Experiment gives HfGeO4 (I41/a) a volume of 10.34 Å³/atom (diffraction). At the MACE-MPA-0 (machine-learned potential) level, HfGeO4 (hafnium germanate) (space group Pmmn) (remark: doubtful: it relaxed to a cell whose proportions differ from the given one's by over 8%) shows a V/N of 11 Å³/atom. At the PBE0 level, Al3Ga2InN6 (space group P3m1) (-1.6% biaxial strain in the (10-10) plane) shows a calculated lowest direct bandgap of 3.202 eV. At the PBE level, ordered In0.25Ga0.25Al0.5Sb (space group P-4m2) (-1% uniaxial strain along [110]) (remark: doubtful: the gap is so narrow that the bands may be inverted) shows an effective mass of electrons of 0.03 m_0. According to PBE, Pt2Al3 (space group P-3m1) (at 8 GPa) has a DOS within ~0.2 eV of E_F of 0.167 states/eV per atom. At the PBE level, Pt3Fe2 (space group I4/mmm) (on the lattice of Fe2Ni3) shows an average nearest-neighbor distance of 2.464 angstrom and a mean bond length between the Pt site and its 12 nearest neighbours of 2.532 angstrom. At the rSCAN level, TiPbSr2O6 (space group P4mm) shows a hole effective mass (harmonic mean over directions) of 1.458 m_0. At the LDA level, NbHf5N6 (space group C2/m) shows a DOS within ~0.4 eV of E_F of 0.284 states/eV per atom. According to LDA, SnMoTe4 (space group P2/m) has a DOS within ~0.2 eV of E_F of 0.622 states/eV per atom.